DFT results

formula	space group	case	observed	method	result
dicobalt nitride (Co2N)	Pnnm	biaxial ε∥ = +1.6%, (001) plane	-	r²SCAN	lowest Γ-point phonon frequency excluding acoustic modes (imaginary reported as negative) 109.2 1/cm
AlBP2	Pmn2_1	-	-	r²SCAN	computed lowest direct band-gap energy E_dir 0.889 eV
BaPd2Ga	R-3m	-	-	PBEsol+DMFT	computed band gap 0.0 eV
SrNb2O6	Pbam	-	SrNb2O6 (P21/c): volume 13.18 Å³/atom (diffraction)	MACE-MPA-0 (machine-learned potential)	average volume per atom 14 Å³/atom